CuH6Sr2 (space group No. 164) was studied in r2SCAN (remark: without LO-TO splitting), where its highest Γ-point phonon frequency equals 1260 cm⁻¹.
Within BLYP, BaO3Sn (space group No. 221) (P = 12 GPa) is found to have a calculated E_gap of 1.3 eV. Experiment gives BaO3Sn (cubic perovskite, Pm-3m) at ambient pressure a band gap of 3.17 eV (single crystal, 5 K, optical absorption).
Within r²SCAN+D3(BJ), ordered HfSe1.75Te0.25 (space group No. 156) (in the unit cell of Pt4Se7Te) is found to have a density of states within about 0.4 eV of the Fermi energy of 0.171 states/eV per atom.
Within PBEsol, CuAu-I ordered In0.5Ga0.5As (space group No. 115) is found to have a relative total energy (Cmmm phase taken as zero) of -377.4 meV per atom.
Within SevenNet-0 (machine-learned potential), Ge7La4Ni6Rh2Si (space group No. 121) is found to have a volume of 18 Å3/atom.
Within HSE06, Co2Fe3Pd2 (space group No. 44) is found to have a total magnetic moment per atom of 2.0 Bohr magnetons per atom.
Ge2Hf2PdPt (space group No. 26) was studied in PBEsol, where its E_f equals -0.9 eV atom⁻¹.
Within TASK, AlGa7Se5Te3 (space group No. 156) is found to have a hole conductivity effective mass (directional harmonic mean) of 0.500 m₀.
Within PBEsol+D3(BJ), CeCl6Cs2 (space group No. 164) is found to have a calculated E_gap of 1.7 eV.
CdPb4Te5 (space group No. 139) was studied in MACE-MPA-0 (machine-learned potential), where its volume equals 34 Å3/atom.
Within r²SCAN+SOC, AlRh5Zn4 (space group No. 123) is found to have an E_f of -0.6 eV atom⁻¹.
Within SevenNet-l3i5 (machine-learned potential), MoRu6 (space group C2/m) (-2.4% biaxial strain in the (001) plane, other dimensions held) is found to have an E_strain of 39.61 meV per atom and an average in-plane stress (tensile positive) of -20.19 GPa.
CrPt6Tl (space group No. 123) was studied in SevenNet-l3i5 (machine-learned potential), where its C44 equals 59.08 GPa, its Poisson's ratio from the Hill-averaged bulk and shear moduli equals 0.386, its longitudinal sound velocity vl (polycrystalline) equals 3.992 km s⁻¹, its polycrystalline transverse sound velocity equals 1.722 km s⁻¹ and its θD from elastic constants equals 229.3 K.
Ag3Ni4W (space group No. 139) was studied in r2SCAN, where its E_f equals 0.3 eV atom⁻¹.
Within PBEsol, LaMn7O12 (space group No. 204) is found to have a volume of 10 Å3/atom.
Au3CsK2Sb2 (space group No. 166) was studied in r²SCAN+D3(BJ), where its volume equals 31 Å3/atom.